Computed values

At the DFT-PBE level, the (001) surface of B20 CoSi in P213 (4.4 Å film) shows a work function φ of 4.62 eV. Experiment gives CoSi (P213) a work function of 4.87 eV (polycrystal). According to DFT-PBEsol, the ordered Ge0.5SiSn0.5C (010) surface in Cm, #8 (6.9 Å film) has an ionization potential (IP) of 4.81 eV. According to PET-OMAD-S (machine-learned potential), TeSe7 in Pm-3m has a formation energy of 0.09 eV per atom. At the DFT-PBE level, the titanium(II) sulfide (11-20) surface in P-6m2, #187 (8.2 Å film) shows a specific surface energy of 1.63 J m⁻². According to DFT-PBEsol, the ordered Mg0.5Zn0.5Te (11-20) surface in R3m, #160 (6.6 Å film) has a conduction band minimum below the vacuum level of 3.65 eV. According to DFT-PBE, the (010) surface of Ta2AsP in Imm2 (5.1 Å film) has a mean nearest-neighbour distance of 2.503 Å, a vertical distance between the film's topmost and bottommost nuclei of 3.684 Å and a minimum distance between any two atoms of 2.443 Å. At the optB88-vdW level, the alpha-niobium subcarbide (100) surface in Pnma, #62 (5.4 Å film) shows a work function φ of 3.55 eV. At the PET-MAD-S 1.6 (machine-learned potential) level, silver indium telluride in R3m, #160 shows a cell volume per atom of 34.1 A^3/atom. As measured, AgInTe2 (I-42d) has a volume of 33.02 Å³/atom (diffraction). At the DFT-PBEsol level, ordered PbSe0.25S0.25Te0.5 in P4/mmm, #123 shows a cell volume per atom of 30.5 A^3/atom. According to SCAN, Sb substituting for Si (site 1 of 2) in SnSiC2 in P3m1 (1 in 8) (remark: doubtful: it includes the strain energy of another functional's geometry) has a substitution energy of 3.18 eV. At the DFT-PBEsol level, the ordered Mg0.8Zn0.2O (100) surface in C2/m, #12 (17.2 Å film) shows a mean nearest-neighbour distance of 2.025 Å, a vertical distance between the film's topmost and bottommost nuclei of 16.23 Å and a minimum distance between any two atoms of 1.866 Å. According to DFT-PBE, an atomically thin sheet of ReMoO6 (remark: doubtful) has an average DOS within approximately ±0.4 eV of the Fermi level of 0.221 states/eV per atom. At the rev-vdW-DF2 level, an atomically thin sheet of WTeSe in C2/m, #12 (2 layers) shows a cleavage energy of 0.35 J m⁻². According to DFT-PBE, a neutral H interstitial defect (H_i) in ordered Ta0.25Nb0.75 in Fm-3m, #225 (32-atom cell, Ta-rich) has a defect formation enthalpy ΔHf of -0.40 eV. According to HSEsol, ordered TiSn0.5Ge0.5O4 in P-1, #2 has a calculated band gap of 3.22 eV. At the LAK level, the hexagonal sodium bismuthide (10-10) surface in P6_3/mmc, #194 (14.0 Å film) (remark: doubtful: it includes the strain energy of another functional's geometry) shows a specific surface energy of 0.64 J m⁻². At the PET-MAD-S 1.6 (machine-learned potential) level, ordered Al0.4In0.6P0.6Sb0.4 in Cm, #8 shows a B0 of 59 GPa. At the AM05 level, a Mn-on-Ti substitution (Mn_Ti) in ordered Hf0.5Ti0.5Si in Pmc2_1, #26 (1 in 8) (remark: doubtful: it includes the strain energy of another functional's geometry) shows a substitution energy of 2.13 eV. At the DFT-PBEsol level, BAlAsBi in R3m shows a cell volume per atom of 21.8 A^3/atom. According to PBE+D3(BJ), ordered AlTe0.25S0.25Se0.5 in P3m1, #156 has a crystallographic density Dx of 3.517 g/cm^3, a mean nearest-neighbour distance of 2.473 Å, a cell length a of 3.771 Å, a c-axis length of 16.31 Å, a mean interatomic distance between tellurium and its 3 nearest neighbouring atoms of 2.604 Å and a mean interatomic distance between sulfur and its 3 nearest neighbouring atoms of 2.380 Å. According to DFT-PBEsol, a Pb-on-Zr substitution (Pb_Zr) in rocksalt zirconium mononitride in Fm-3m, #225 (1 in 16) has a cell length a of 4.591 Å, an average distance from the dopant site to its 6 nearest neighbors of 2.412 Å and a volumetric strain based on volume per atom of 2.603 %. At the DFT-r2SCAN level, ordered Ta0.75Nb0.25C in Pm-3m, #221 shows a B0 of 333 GPa. According to DFT-HSE06, the rocksalt potassium chloride (110) surface in Fm-3m, #225 (6.8 Å film) has a conduction band minimum below the vacuum level of 1.34 eV. As measured, KCl (Fm-3m) has an electron affinity of 0.4 eV. According to optB88-vdW, TaMoSe4 in C2/m, #12 (remark: doubtful) has an average DOS within approximately ±0.4 eV of the Fermi level of 0.481 states/eV per atom.